Simulation summary

[hybrid DFT (HSE06)] InAl₄N₅ (space group Imm2, orthorhombic), ε_biax = -1% in the (001) plane: calculated E_gap = 3.42 eV; vs measured: Al0.8In0.2N (alloy, P63mc): band gap 4.44 eV (film, in the basal plane, 300 K, spectroscopic ellipsometry)
[DFT (PBEsol)] In₅NP₃As (space group R3m, rhombohedral): calculated E_gap = 0.00 eV
[evGW@r2SCAN] CdZn₂PBr₃ (space group Pm, monoclinic): calculated E_gap = 3.56 eV
[DFT (PBEsol)] PtIn₂ (space group I4/mcm, tetragonal), with the lattice vectors of RhIn₂: calculated E_gap = 0.00 eV
[DFT (r2SCAN)] GaAl₂N₃ (space group Cc, monoclinic): calculated E_gap = 3.86 eV; vs measured: GaAl2N3 (alloy, P63mc): band gap 4.87 eV (film, optical transmittance and reflectance)
[r2SCAN+rVV10] PtGa2S4 (space group C2/m) (remark: doubtful: a missing or small moment may come from starting with too little spin, or none): calculated E_gap = 0.00 eV
[DFT (r2SCAN)] Cd₂Hg₂ZnSTe₄ (space group Cm, monoclinic): calculated E_gap = 0.35 eV
[r2SCAN0] Sr₂LuPO₆ (space group Fm3̄m, cubic): calculated E_gap = 7.89 eV
[hybrid DFT (HSE06)] Ca₄BiTe₂Br (space group I4/mmm, tetragonal), at 2 GPa: calculated E_gap = 1.63 eV
[vdW-DF3-opt2] AgNi₂Cu₃ (space group P6/mmm, hexagonal): calculated E_gap = 0.00 eV
[hybrid DFT (HSE06)] wurtzite BeO (space group P6₃mc, hexagonal): calculated E_gap = 9.52 eV; vs measured: band gap 10.6 eV (wurtzite)
[BEEF-vdW] LaCu₂Zn₂ (space group I4/mmm, tetragonal), ε_biax = +3% in the (110) plane: calculated E_gap = 0.00 eV
[PBEsol+D3(BJ)] Cs₂MgI₂Cl₂ (space group I4/mmm, tetragonal): calculated E_gap = 3.41 eV
[RS-DDH] CsLuO₂ (space group P6₃/mmc, hexagonal): calculated E_gap = 4.60 eV
[hybrid DFT (HSE06)] Ba3Ca (space group P4/mmm): calculated E_gap = 0.00 eV
[hybrid DFT (HSE06)] Sr₅MgO₆ (space group C2/m, monoclinic): calculated E_gap = 4.90 eV